crystal & symmetry & system & expt. & theory & remark & result \\
\hline
Na$_{3}$BN$_{2}$ & P2$_{1}$/c & - & - & HSE06@PBE & - & calculated energy band gap 2.89 eV \\
Si$_{2}$GeO$_{6}$ & C222 & under uniaxial strain of +1% in the [100] direction & - & PBEsol+D3 & - & elastic strain energy 0.450 meV per atom; uniaxial stress (+ tensile, − compressive) 1.018 GPa \\
corundum-type In2O3 & R-3c & - & density = 7.311 g/cm³ (hexagonal), a = 5.483, c = 14.493 Å (powder XRD) & r²SCAN & - & volumetric mass density 7.189 g/cm³; mean distance to the closest neighbouring atom 2.134 angstrom; length of lattice vector a 5.518 angstrom; lattice constant c 14.59 angstrom; shortest interatomic distance involving In 2.134 angstrom \\
TiCoSi & P$\bar{6}$2m & - & - & r²SCAN & - & average volume per atom 12.7 A^3/atom \\
Mn$_{2}$SnS$_{4}$ & Cmmm & (001) plane strained biaxially by +2.4% & - & WC & - & maximum atom-resolved spin moment 4.309 μ_B \\
InGaSSe & P3m1 & - & - & LDA & - & average volume per atom 23.9 A^3/atom \\
Fe & Fm$\bar{3}$m & - & Fe (Im-3m): Poisson's ratio = 0.29 (polycrystal, 295 K), longitudinal speed of sound = 5920 m/s, or 5.92 km/s (acoustic wave velocities), transverse speed of sound = 3220 m/s; Fe (phase not stated): Debye temperature = 453 K (calorimetric, average over temperature range) & PBEsol & doubtful & elastic stiffness c44 274.4 GPa; ν$_{VRH}$ 0.245; longitudinal wave velocity of the polycrystalline aggregate 7.820 km s⁻¹; polycrystalline shear wave velocity 4.544 km s⁻¹; Debye temperature (elastic) 699.9 K \\
LaBiAl$_{2}$O$_{6}$ & I$\bar{4}$2m & under uniaxial strain of -0.75% in the [100] direction & - & r²SCAN & - & electron band mass 0.31 m0 \\
rock salt GaTe & - & - & - & PBEsol+D3(BJ) & doubtful: it includes the strain energy of another functional's geometry & total energy with respect to the P63mc structure 10.19 meV per atom \\
CuGaPCl & I2$_{1}$2$_{1}$2$_{1}$ & (100) plane strained biaxially by +2% & - & PET-OMAD-S+D3(BJ) (machine-learned potential) & - & elastic strain energy 3.112 meV per atom; ⟨σ$_{∥}$⟩ (tension positive) 1.244 GPa \\
Ag$_{2}$Cu$_{2}$Al & Immm & +2.4% equibiaxial strain in (100), other strain components zero & - & r²SCAN & - & mean distance to the closest neighbouring atom 2.690 angstrom; minimum distance from Al to its nearest neighbors 2.788 angstrom; maximum first-shell Al–neighbour separation r$_{max}$ 2.965 angstrom \\
ordered GaSe$_{0.5}$S$_{0.5}$ & P6$_{3}$mc & - & - & SevenNet-l3i5+D3(BJ) (machine-learned potential) & - & average volume per atom 23.1 A^3/atom \\
Mg$_{6}$CoNi$_{2}$ & P2 & +2% equibiaxial strain in (001), other strain components zero & - & PBEsol & - & mean distance to the closest neighbouring atom 2.642 angstrom; minimum distance from Co to its nearest neighbors 2.576 angstrom; maximum first-shell Co–neighbour separation r$_{max}$ 2.696 angstrom \\
SnSi$_{5}$C$_{6}$ & P3m1 & under uniaxial strain of -1% in the [0001] direction & - & HSE06@PBE & - & calculated energy band gap 1.83 eV \\
WSSe & - & sheet, -2% biaxial strain in its plane & - & r²SCAN & doubtful & ionisation energy 5.91 eV \\
NaMg$_{4}$LaSb$_{4}$ & P2/m & - & - & PBEsol & without LO-TO splitting & highest optical phonon frequency at Γ 259 cm^-1 \\
HfMo3N4 & P-3m1 & -1.5% biaxial strain in the (0001) plane & - & optB88-vdW & - & average DOS within approximately ±0.2 eV of the Fermi level 0.363 states/eV per atom \\
AlSe & C2/m & - & - & rev-vdW-DF2 & without LO-TO splitting & highest optical phonon frequency at Γ 448 cm^-1 \\
ilmenite-type MnNiO$_{3}$ & - & - & ordered moment = 2.2 μB (for Mn, neutron diffraction) & PBE+rVV10L+U & - & maximum atom-resolved spin moment 2.993 μ_B \\
PdTe$_{2}$ & Pbca & external pressure of 1 GPa & - & PBEsol & doubtful & relative enthalpy ΔH (vs. pyrite-type phase) -5.570 meV per atom \\
Ni$_{2}$InSb & Pmn2$_{1}$ & - & - & r²SCAN & - & average DOS within approximately ±0.2 eV of the Fermi level 0.357 states/eV per atom \\
AgYSTe & R3m & - & - & LDA & doubtful & electron band mass 0.22 m0 \\
ordered Ta$_{0.5}$Nb$_{0.5}$SSe & P$\bar{6}$m2 & - & - & LDA & doubtful: it includes the strain energy of another functional's geometry & formation energy from the elements -1.02 eV/atom \\
B$_{13}$N$_{2}$ & R$\bar{3}$m & external pressure of 16 GPa & B13N2 (R-3m) at ambient pressure: volume = 7.00 Å³/atom (297 K, diffraction) & PET-MAD-S 1.6 (machine-learned potential) & - & average volume per atom 6.7 A^3/atom \\